First-principles data

Calculations on barium hafnium fluoride (BaHfF₆) [Cmme] with r2SCAN yield a volume of 14.9 Å³ per atom.
With r²SCAN+rVV10, we obtain for Rb2CuInCl6 [Cmcm] a density of 3.67 g/cm³, an energy above competing phases of 31 meV/atom and a cohesive energy of 3.29 eV/atom.
Calculations on barium strontium tin sulfide (BaSrSnS₄) [Ama2] with r²SCAN+rVV10 yield an energy of formation of -1.66 eV per atom.
With PBE, we obtain for Cs5GdTe4 [Pmmn] a volume of 61.8 Å³ per atom.
Calculations on radium osmium oxide (RaOs₂O₆) [P1̄] with r2SCAN yield a volume of 12.9 Å³ per atom.
Calculations on cobalt ruthenium phosphide (CoRuP) [P4/nmm] with r²SCAN+rVV10 yield a density of 9.00 g/cm³, an energy above competing phases of 38 meV/atom, a cohesive energy of 5.55 eV/atom and a states at Fermi level of 0.30 per eV per atom.
Calculations on uranium platinum boride (UPt₂B) [P6₂22] with PBE yield an energy of formation of -0.52 eV per atom.
Calculations on O₆PbSe₂ [P3̄] with r²SCAN+rVV10 yield an energy of formation of -0.84 eV per atom.
With r2SCAN, we obtain for intermetallic Fe₅Al₄ [I4/mmm] an energy of formation of -0.17 eV per atom.
With r2SCAN, we obtain for CKNO [R3m] a volume of 19.8 Å³ per atom.
Calculations on lithium gold carbide (Li₃AuC₄) [C2/m] with r2SCAN yield an energy of formation of 0.10 eV per atom.
With r2SCAN, we obtain for intermetallic V₃Sn [Cmcm] (spin-unpolarized) a volume of 15.3 Å³ per atom. Experimentally, V3Sn (Pm-3n) has a volume of 15.39 Å³/atom (diffraction).